Calculated properties

According to r2SCAN meta-GGA, Ag2F8IrSr in P2/m, No. 10 (fixed BaAg2IrF8 cell) has a density of electronic states g(E) within roughly 0.4 eV on either side of the Fermi level of 0.370 states/eV per atom, a spin polarization near the Fermi level of -55.15 % and a largest local spin magnetic moment μ_spin of 0.591 μB.

According to HSE03, AlMn4W in F-43m, No. 216 (remark: doubtful) has a polycrystalline Poisson's ratio ν (Hill average) of 0.227, a longitudinal wave velocity of the polycrystalline aggregate of 4.845 km s⁻¹, a transverse elastic wave velocity in the polycrystal of 2.878 km s⁻¹ and a θD^el of 375.7 K.

According to GGA-PBEsol, Co7Mn in Fm-3m, No. 225 (+2% biaxial strain parallel to (001), zero out-of-plane strain) has a ⟨dNN⟩ of 2.473 Å, a distance from manganese to the closest atom in its first coordination shell of 2.473 Å and a longest center-to-vertex distance in the Mn coordination polyhedron of 2.497 Å.

According to GGA-PBEsol, Co2Fe2Ni3 in Imm2, No. 44 has a net magnetization of 1.4 μB/atom.

According to GGA-PBEsol, Cu3Hf4 in I4/mmm, No. 139 has a heat of formation of -0.2 eV/atom.

According to r2SCAN meta-GGA, Rh3Ti2 in Immm, No. 71 has a density of electronic states g(E) within roughly 0.2 eV on either side of the Fermi level of 0.689 states/eV per atom.

According to HISS, B6Y in Pm-3m, No. 221 has a volume per atom of 10 Å3/atom.

At the EAM (force field) level, Co3Fe3Ni in I4mm, No. 107 ((110) biaxial strain, ε = +2.4%) shows an E_strain of 1.558 meV/atom and a mean in-plane normal stress in the tension-positive convention of 0.227 GPa.

At the GGA-PBEsol level, H3Ni in R-3c, No. 167 shows a volumetric mass density of 4.361 g/cm3, a ⟨dNN⟩ of 1.570 Å, a cell parameter a of 4.010 Å, a lattice parameter c of 10.12 Å and an average distance from the H site to its 2 nearest neighbors of 1.570 Å.

At the MN12-SX level, C6H6N2OSe2 in P21 (on the lattice of C6H6N2OS2) shows a theoretical energy band gap of 1.9 eV.

At the LAK level, Cs2FNbO3 in I4mm, No. 107 (remark: doubtful) shows a me* of 0.50 mₑ.

According to r2SCAN meta-GGA, HfLaP2 in R-3m, No. 166 has a minimum optical phonon frequency ω_min at the Γ point (imaginary modes negative) of 102.8 cm-1.

At the vdW-DF-cx level, GeSe in P63/mmc, No. 194 (under 0.5 GPa) shows a volume per atom of 23 Å3/atom. Experiment gives GeSe (Pnma) at ambient pressure a volume of 22.91 Å³/atom (diffraction).

According to GGA-PBEsol, Au2V in Cmcm, No. 63 ((001) biaxial strain, ε = -0.5%) has a longest center-to-vertex distance in the V coordination polyhedron of 2.821 Å and an εzz (z normal to the (001) plane) of 0.183 %.

According to r²SCAN+D4, C6H6S6 in P21/c, No. 14 has a volume per atom of 13 Å3/atom. Experimentally, it has a volume of 13.81 Å³/atom (293 K, diffraction).

At the HSE06 hybrid DFT level, AgSbSe in Pnma, No. 62 (uniaxial [001] strain of +0.8%) shows a theoretical energy band gap of 0.7 eV.

According to DFT-LDA, Ag3Ti in P4/nmm, No. 129 has a theoretical energy band gap of 0.0 eV.

At the r2SCAN meta-GGA level, AlC2SiW2 in P63/mmc, No. 194 shows a density of electronic states g(E) within roughly 0.4 eV on either side of the Fermi level of 0.397 states/eV per atom.

At the r²SCAN+rVV10 level, Al3Mo2 in I4/mmm, No. 139 (fixed Fe2Al3 cell) shows a theoretical energy band gap of 0.0 eV.

According to AM05, C2CuK2O6 in Fdd2, No. 43 (under 9 GPa) has a largest local spin magnetic moment μ_spin of 0.531 μB.

At the rigid-ion Morse (force field) level, SrCaO2 in P-3m1 shows an E − E(P-3m1 order, 25% unlike pairs) of -0.056 meV/atom.

At the GGA-PBEsol level, FeNi5 in Cmmm, No. 65 (+4.5% axial strain along [001] at fixed cross-section) shows a ⟨dNN⟩ of 2.444 Å, a distance from iron to the closest atom in its first coordination shell of 2.438 Å and a longest center-to-vertex distance in the Fe coordination polyhedron of 2.520 Å.

According to r2SCAN meta-GGA, C2PSeTi4 in P-6m2, No. 187 has a compression modulus of 184 GPa.

According to GGA-PBEsol, In3GaAl3P7 in R3m has an orientationally averaged effective hole mass (harmonic average) of 0.279 mₑ.

According to PET-OMAD-S (machine-learned potential), Hg2S4Se3Zn5 in R3m, No. 160 has a volume per atom of 22 Å3/atom.

According to HSE06 hybrid DFT, V4Rh4As3P in Pm (on the lattice of Nb4Rh4As3P) has a net magnetization of 0.8 μB/atom.

At the optB86b-vdW level, H6LaRh in R-3m, No. 166 (remark: doubtful) shows a me* of 0.59 mₑ.

At the r2SCAN meta-GGA level, a sheet of SnMgSSe (remark: doubtful) shows an ionization potential of 6.0 eV.

At the SevenNet-l3i5 (machine-learned potential) level, Al2Au5Ca2 in P4/mmm, No. 123 ((100) biaxial strain, ε = -1%) shows a volume per atom of 21 Å3/atom.

According to r2SCAN meta-GGA, As2Ga3N in I-4m2, No. 119 (+1.6% biaxial strain parallel to (001), zero out-of-plane strain) has an E_strain of 6.357 meV/atom and a mean in-plane normal stress in the tension-positive convention of 3.323 GPa.

According to GLLB-SC, Ta3N5 in Cmcm (+6.75% shear strain between [001] and [010]) has a theoretical minimum direct energy gap of 2.772 eV.

At the GW (G0W0@HSE06) level, Ga2Te5 in I4/m (+1% uniaxial strain along [100]) shows a theoretical minimum direct energy gap of 1.990 eV. Measurements on Ga2Te5 (I4/m) find a smallest direct gap of 1.36 eV (film, optical absorption corrected for scattering).